Calculated properties

Within PET-OMAD-S (machine-learned potential), AuCu2Al (#123) is found to have an atomic volume of 13.5 Å³ per atom.
Within SOGGA, RbKNaAs (P63mc) is found to have an atomic volume of 33.3 Å³ per atom.
CrCo (#166) was studied in r2SCAN, where its atomic volume equals 10.6 Å³ per atom.
nickel monogermanide (#12) ((001) biaxial strain, ε = +1%) was studied in r2SCAN, where its atomic volume equals 13.4 Å³ per atom. In experiments on unstrained NiGe (Pnma), the volume is 13.40 Å³/atom (diffraction).
Within optB88-vdW, RbAsH6 (#47) (external pressure of 2.5 GPa) is found to have an atomic volume of 12.6 Å³ per atom.
CrAu2 (#62) (external pressure of 6 GPa) was studied in HSE06, where its atomic volume equals 16.4 Å³ per atom.
Within PET-OMat-S (machine-learned potential), Ga2Al4N3As3 (#8) (-1% strain applied along the [010] axis) is found to have an atomic volume of 16.3 Å³ per atom.
Within PBEsol, Co3PtNi2 (#141) ((001) biaxial strain, ε = +2.4%) is found to have an atomic volume of 11.5 Å³ per atom.
PbGe2SSe2 (#44) was studied in LAK, where its atomic volume equals 27.6 Å³ per atom.
Within r2SCAN, Mn2Zr2CSn2 (#139) (remark: doubtful) is found to have an atomic volume of 18.1 Å³ per atom.
Na2PtC6N6 (P-31m) (+0.5% biaxial strain in the (0001) plane) was studied in PBEsol, where its atomic volume equals 17.2 Å³ per atom.
K2SeF2Cl4 (#139) was studied in PBEsol, where its atomic volume equals 23.6 Å³ per atom.